Simulation summary

MnO (R-3m), -0.5% isotropic strain within the (0001) plane by WC => max. atomic spin moment ms 4.349 μ_B [expt.: unstrained MnO (NaCl type, rhombohedrally distorted, R-3m): ordered moment 4.7 μB (for Mn)]
Mg4FeAlO7 (P63/mmc) by DFT-r2SCAN => max. atomic spin moment ms 4.180 μ_B
VPt2Pd (P21/m) by DFT-PBE => max. atomic spin moment ms 0.630 μ_B
MnIr5In2B2 (P4/mbm) by DFT-PBE => max. atomic spin moment ms 3.620 μ_B
Ag2CoSnO4 (C2/m), ferromagnetically ordered by DFT-PBE => max. atomic spin moment ms 2.509 μ_B
Rb2CoGe2O6 (C2221) by PBE+U => max. atomic spin moment ms 2.690 μ_B
CeCu2Ge2 (I4/mmm) by DFT (LDA) => max. atomic spin moment ms 0.543 μ_B [expt.: ordered moment 0.74 μB (for Ce, incommensurate magnetic structure, neutron diffraction)]
rhombohedral BiFeO3, +1.2% isotropic strain within the (0001) plane by DFT-PBE => max. atomic spin moment ms 3.656 μ_B [expt.: unstrained BiFeO3 (rhombohedrally distorted perovskite, R3c): ordered moment 4.11 μB (single crystal, for Fe)]
HfTi2VS8 (Pmmm), -1% biaxial strain in the (100) plane by DFT-PBE => max. atomic spin moment ms 1.015 μ_B, strain energy 1.562 meV per atom, average in-plane normal stress (+ tensile, − compressive) -1.300 GPa
Hf3Ni4Ge2Si2 (Immm) by DFT-PBE => max. atomic spin moment ms 0.000 μ_B
CuAgCr2Ti2S8 (Imm2) by DFT-HSE06 => max. atomic spin moment ms 3.034 μ_B
TaMn3B4 (Pm) by DFT-PBE => max. atomic spin moment ms 1.240 μ_B
tetragonal rutile VO2 by DFT-HSE06 => max. atomic spin moment ms 0.826 μ_B
Bi2Ni2Ga2O9 (Pbam) by PBE+U => max. atomic spin moment ms 1.320 μ_B
TaWRu2Co2 (Imm2) by DFT-PBEsol (remark: doubtful) => max. atomic spin moment ms 0.263 μ_B
CdMnTe2 (Cm), +1.5% uniaxial strain along [100] by DFT-PBE => max. atomic spin moment ms 4.667 μ_B, strain energy 0.977 meV per atom, longitudinal stress in uniaxial tension (+) or compression (−) 0.579 GPa
CsNaMnH6 (F-43m) by DFT-PBEsol => max. atomic spin moment ms 3.050 μ_B
Rb2Ni2O3F2 (C2/m) by DFT-r2SCAN => max. atomic spin moment ms 1.810 μ_B
La2CrC4 (Ibam) by DFT-PBE => max. atomic spin moment ms 0.810 μ_B
Ba2CuCrF8 (Fmmm) by DFT-PBEsol => max. atomic spin moment ms 3.463 μ_B
BaMnF4 (Cmc21), AFM, alternating (001) planes by DFT-r2SCAN => max. atomic spin moment ms 4.600 μ_B, ΔE vs. FM start -9.92 meV per Mn atom [expt.: BaMnF4 (Cmc21): ordered moment 4.8 μB (for Mn, neutron diffraction)]
FeCoGe2 (P21) by DFT (LDA) => max. atomic spin moment ms 0.877 μ_B
CoNi6O8 (I4/mmm) by PBE+U => max. atomic spin moment ms 1.750 μ_B
Ba2Mn2Sb3Bi (I4mm), +1.5% isotropic strain within the (001) plane by DFT-PBE => max. atomic spin moment ms 3.846 μ_B, strain energy 2.976 meV per atom, average in-plane normal stress (+ tensile, − compressive) 1.022 GPa